First-principles data

Compound & Space group & Case & Functional & Cell volume per atom [A^3/atom] & measured \\
\hline
Ti8Al2C3N3 & P3m1 & - & GGA-PBE & 12 & - \\
CuI & P3m1 & biaxial ε∥ = -2%, (0001) plane & PBE+D3(BJ) & 25 & unstrained CuI (F-43m): volume = 29.08 Å³/atom (diffraction) \\
TaSbO5 & Cmcm & - & GGA-PBE & 14 & - \\
ordered Cd0.5Zn0.5O & Cm & +0.5% strain applied along the [010] axis & GGA-PBE & 14 & - \\
Ti2MnCN2 & P3m1 & - & GGA-PBEsol & 9 & - \\
ordered W0.5Mo0.5O3 & Amm2 & at 3 GPa & vdW-DF2 & 15 & - \\
RhCo & R-3m & +3.6% biaxial strain in the (11-20) plane & PW91 & 13 & - \\
CuCd2GaS4 & I-42m & - & GGA-PBE & 22 & - \\
InGa2As2Sb & P3m1 & - & LDA & 26 & - \\
LuInGa2O6 & P-3m1 & biaxial ε∥ = -3%, (0001) plane & PBE+D3 & 12 & - \\
YInN2 & P4/nmm & - & PET-MAD-S 1.6 (machine-learned potential) & 14 & - \\
PbBi6S10 & R-3m & - & LDA & 25 & - \\